Compound	Space group	Method	Remark	Magnetic moment per atom [μB/atom]	experimental value
orthorhombic CuHgSeCl	No. 55	r2SCAN+D4	-	0.00	-
tetragonal Re8RuAl2Si3	No. 99	r2SCAN	-	0.00	-
trigonal ZrSn2SeS5	No. 156	r2SCAN+rVV10	-	0.00	-
cubic LaPt3	No. 221	r2SCAN	-	0.00	-
rhombohedral BaPaP2	No. 166	r2SCAN	the magnetic order is undecided	0.00	-
monoclinic BaPb2S3	No. 12	r2SCAN+rVV10	-	0.00	-
TiRuTe	F-43m	PBEsol	-	0.00	-
Ba2InTaO6	Fm-3m	HSE06	-	0.00	-
trigonal NaCa3N	No. 156	PBEsol	-	0.00	-
tetragonal K2MoCl6 (potassium hexachloromolybdate(IV))	No. 139	r2SCAN+rVV10	-	0.00	-
rhombohedral PtSnS	No. 146	vdW-DF3-opt2	-	0.00	-
tetragonal Li2MgSiTe4	No. 82	r2SCAN	-	0.00	-
CaCo2O4	P2/m	r2SCAN+U	-	0.00	-
tetragonal Na2O2 (sodium peroxide)	No. 136	r2SCAN+rVV10	-	0.00	-
trigonal Rb6OSe2	No. 147	r2SCAN+rVV10	-	0.00	-
hexagonal Ba3NbBi5	No. 193	r2SCAN+rVV10	-	0.00	-
orthorhombic LaAsTe	No. 62	r2SCAN+D4	-	0.00	-
cubic Mn3As2	No. 224	r2SCAN+rVV10	-	0.00	Mn3As2 (C2/m): net moment = 0.198 μB/atom (in a field of 10 kOe, at a low temperature, by magnetometry, on a powder)
orthorhombic PbGe2Se3	No. 36	optB88-vdW	-	0.00	-
rhombohedral RhBO3	No. 167	r2SCAN	-	0.00	-
hexagonal Hf3Zr3RhIn2	No. 189	r2SCAN	-	0.00	-
trigonal Ba2ZnBr3Cl3	No. 143	r2SCAN+rVV10	-	0.00	-
tetragonal Ir3Pd3Pt4H2	No. 115	PBEsol	-	0.00	-
tetragonal ordered Rb0.5Na0.5AlSe2	No. 97	r2SCAN+rVV10	-	0.00	-